With rVV10, we obtain for a 2D form of monoclinic MgSn₃O₄ in C2/m, No. 12 (1L nanosheet) an ionization potential of 5.10 eV. Calculations on the (110) surface plane of monoclinic BiAlTe₃ in P2₁/m, No. 11 (11.1 Å thick film) with DFT-HSE06 yield an ionization potential of 5.84 eV. With DFT (LDA), we obtain for a (110) film of LiCl (about 12 Å thick, with Ag for the outermost Li) an ionization potential of 6.13 eV. With DFT-PBEsol, we obtain for the (001) surface plane of scheelite-type sodium perrhenate (5.8 Å thick film) an ionization potential of 7.98 eV. Calculations on the (11-20) surface of PbHfO3 in R-3 (5.6 Å film) with DFT-HSE06 yield an ionization potential of 6.07 eV. With HISS+SOC, we obtain for the (010) surface plane of monoclinic Mg₂TaN₃ in C2/m, No. 12 (13.9 Å thick film) an ionization potential of 5.31 eV. Calculations on the (110) surface plane of orthorhombic Ag₂HgGeS₂Te₂ in Fmm2, No. 42 (6.0 Å thick film) with HSE12 (remark: doubtful: this k-mesh is coarse for a metal) yield an ionization potential of 6.14 eV. Calculations on the (010) surface of SnGe4Si in Cm (4.1 Å film, hydrogen-capped) with GAM yield an ionization potential of 4.82 eV. Calculations on the (110) surface of Ga2NP in Pmc21 (12.1 Å film) with DFT (LDA) yield an ionization potential of 5.50 eV. Calculations on the (010) surface plane of orthorhombic Cs₂Sb in Pnma, No. 62 (9.5 Å thick film) with r2SCAN+D3(BJ)-ATM (remark: doubtful: the k-mesh, or the interpolation on it, may be too coarse) yield an ionization potential of 1.64 eV. With AM05, we obtain for the (100) surface plane of tetragonal La₂PdO₂ in I4/mmm, No. 139 (3.9 Å thick film) an ionization potential of 3.35 eV. Calculations on a 2D form of rhombohedral Cu₂SnBr₆ in R3̄, No. 148 (2 monolayers) with DFT (LDA) yield an ionization potential of 6.10 eV. With DFT-PBEsol, we obtain for the (100) surface plane of orthorhombic ordered PbS₀.₂Se₀.₄Te₀.₄ in Imm2, No. 44 (8.8 Å thick film) an ionization potential of 4.48 eV. Calculations on the (110) surface plane of tetragonal ordered Zr₀.₅Ti₀.₅O₂ in I4₁md, No. 109 (7.1 Å thick film) with HSEsol yield an ionization potential of 8.58 eV. Calculations on the (100) surface plane of tetragonal Cs₂MoOCl₅ in I4mm, No. 107 (7.2 Å thick film) with DFT-HSE06 yield an ionization potential of 6.79 eV. Calculations on the (010) surface plane of monoclinic In₃Se₂S₂ in C2/m, No. 12 (7.7 Å thick film) with r2SCAN+D3(BJ)-ATM yield an ionization potential of 6.02 eV. Calculations on a 2D form of HPbOI with DFT-PBEsol yield an ionization potential of 5.70 eV. Experimentally, ZrS1.5Se0.5 (alloy, P-3m1) has an ionisation energy of 6.74 eV ((001) face, photoemission threshold). Calculations on a 2D form of orthorhombic ordered ZrS₁.₅Se₀.₅ in Pmn2₁, No. 31 (4 monolayers) with DFT (LDA) (remark: doubtful) yield an ionization potential of 6.26 eV. With DFT-HSE06, we obtain for the (11-20) surface of Li6AsSb in P-6m2 (9.0 Å film) an ionization potential of 4.30 eV. With DFT-PBEsol, we obtain for a neutral sulfur-on-gallium antisite defect (S_Ga) (next to 1 Ga, 2 S and 1 Se) in a sheet of ordered GaSe₀.₅S₀.₅ (cell size N_atoms = 32) (remark: doubtful) an ionization potential of 5.65 eV. With TM, we obtain for the (110) surface of BaCaZnAs2 in Cmc21 (8.4 Å film) an ionization potential of 3.05 eV. Calculations on the (010) surface of In2TeMoO8 in Cmmm (10.4 Å film) with DFT-HSE06 yield an ionization potential of 5.80 eV. With BEEF-vdW, we obtain for the (100) surface plane of tetragonal InAl₂P₂As in I4̄m2, No. 119 (6.0 Å thick film) an ionization potential of 5.61 eV. With DFT-PBEsol, we obtain for the (11-20) surface of Al4PAs3 in P3m1 (9.9 Å film) an ionization potential of 5.54 eV.